First-principles data

| compound | symmetry | case | expt. | theory | remark | result |
|---|---|---|---|---|---|---|
| Mo₄GaTe₄S₄ | I-4m2, no. 119 | Cl_S center, 1-in-8 replacement | - | DFT-r2SCAN | doubtful: the cells may differ in a second way, such as a distortion that only some of them made, so their differences needn't come from the stated change | density of states within about 0.4 eV of the Fermi level 0.303 states/eV per atom |
| SrAuCuGe₂ | I-4m2, no. 119 | Sn_Ge center, 1-in-10 replacement | - | optB88-vdW | doubtful: it includes the strain energy of another functional's geometry | substitution energy 0.15 eV |
| Ti₂NiAl(100) surface | I4/mmm, no. 139 | film 6.2 angstroms in thickness | - | optPBE-vdW | doubtful: it includes the strain energy of another functional's geometry | surface energy 1.88 J/m2 |
| LaGa₂Al₄(100) surface | Cmmm, no. 65 | film 4.2 angstroms in thickness | - | DFT (LDA) | - | theoretical band gap 0.00 eV |
| Tl₃PO₄ | P6₃, no. 173 | Si_P center, 1-in-4 replacement | - | DFT-PBEsol | - | theoretical widest gap near the Fermi level 2.361 eV; theoretical gap between filled and empty levels 0.000 eV |
| IrRuRh₃Pt₂ | Cm, no. 8 | - | - | DFT-PBEsol | - | longitudinal speed of sound in a polycrystal 5.683 km/s; transverse speed of sound in a polycrystal 3.199 km/s; elastic Debye temperature 440.1 K |
| Ca₄Ag₂AuBi | R-3m, no. 166 | - | - | DFT-PBEsol | - | theoretical band gap 0.00 eV |
| ordered Cd₀.₂Hg₀.₄Zn₀.₄Te(100) surface | I-4m2, no. 119 | film 8.9 angstroms in thickness | - | DFT-r2SCAN | - | ionization energy 5.23 eV |
| V₁₁Ir | C2/m, no. 12 | - | - | DFT-r2SCAN | - | density of states within about 0.4 eV of the Fermi level 1.208 states/eV per atom |
| BaAgBiTe₃(010) surface | P2₁/m, no. 11 | film 6.8 angstroms in thickness | - | r²SCAN+rVV10 | - | theoretical smallest direct gap 1.003 eV |
| Cu2CdSiS4 | I-42m | (100) surface, 5.4 Å film | - | HISS | doubtful: it includes the strain energy of another functional's geometry | surface energy 0.82 J/m2 |
| Hf₂TiN₂(001) surface | C2/m, no. 12 | film 22.5 angstroms in thickness | - | DFT-PBEsol | - | density of states within about 0.2 eV of the Fermi level 0.517 states/eV per atom |
| Ba₂MgH₆ | Fm-3m, no. 225 | Sb_Mg center, 1-in-8 replacement | - | r²SCAN+D3(BJ)-ATM | - | substitution energy 4.98 eV |
| ordered Sb₂SSe₀.₅Te₁.₅ | Cm, no. 8 | two-dimensional crystal, 1L nanosheet | - | HSE06+D3(BJ) | - | theoretical band gap 1.29 eV |
| LuAlSi | Cmcm | neutral Si vacancy, 36-atom cell, from the pure elements | - | DFT-HSE06 | doubtful: it includes the strain energy of another functional's geometry | defect formation energy 1.50 eV |
| AlB2-type ZrB₂ | - | La_Zr center, 1-in-8 replacement | - | DFT-HSE06 | - | density of states within about 0.4 eV of the Fermi level 0.101 states/eV per atom |
| Sr₄PdAu₃Zn₄ | Pm, no. 6 | - | - | DFT-r2SCAN | - | density 7.790 g/cm³; mean distance to the nearest neighbour 2.870 Å; lattice constant a 7.556 Å; lattice constant b 4.671 Å; lattice constant c 7.908 Å; β of the conventional cell 90.05 ° |
| BeHgZn₂Te₄ | I-4, no. 82 | - | - | DFT-HSE06 | - | theoretical widest gap near the Fermi level 1.940 eV; theoretical gap between filled and empty levels 1.940 eV |
| GaAl₂PAs₂(100) surface | Immm, no. 71 | film 5.4 angstroms in thickness | - | DFT-r2SCAN | - | work function 4.84 eV |
| Ag₁₅In₄Sn | P4/mmm, no. 123 | neutral V_In center (site 2 of 2), 40 atoms per supercell | - | DFT-r2SCAN | - | mean outward shift of the defect site's first shell of neighbours -0.060 Å; largest shift of a host atom 0.097 Å |
| Y₂RhSn(010) surface | P2₁/m, no. 11 | film 7.7 angstroms in thickness | - | DFT-PBEsol | - | work function 3.43 eV |
| Ir4AgCu | Amm2 | - | - | DFT-r2SCAN | - | lattice constant a 4.491 Å; lattice constant b 8.037 Å; lattice constant c 4.752 Å; density 18.21 g/cm³; mean distance to the nearest neighbour 2.628 Å; mean distance from Ag to its 12 nearest neighbours 2.742 Å |
| rock-salt CrN | Fm-3m, no. 225 | - | ordered moment = 2.4 μB (for Cr, in the orthorhombic phase below the Néel point, by neutron diffraction) | DFT (LDA) | not the ground state | density of states within about 0.2 eV of the Fermi level 1.052 states/eV per atom; mean Fermi velocity 2.814 10⁵ m/s; spin polarisation near the Fermi level 36.27 %; largest spin moment on one atom 1.454 μB; magnetocrystalline anisotropy (positive for an easy axis) 0.000 meV/atom; magnetocrystalline anisotropy per volume (positive for an easy axis) 0.000 MJ/m³ |
| TiAlN | I-4m2 | (100) surface, 4.2 Å film | - | DFT-r2SCAN | - | theoretical band gap 0.00 eV |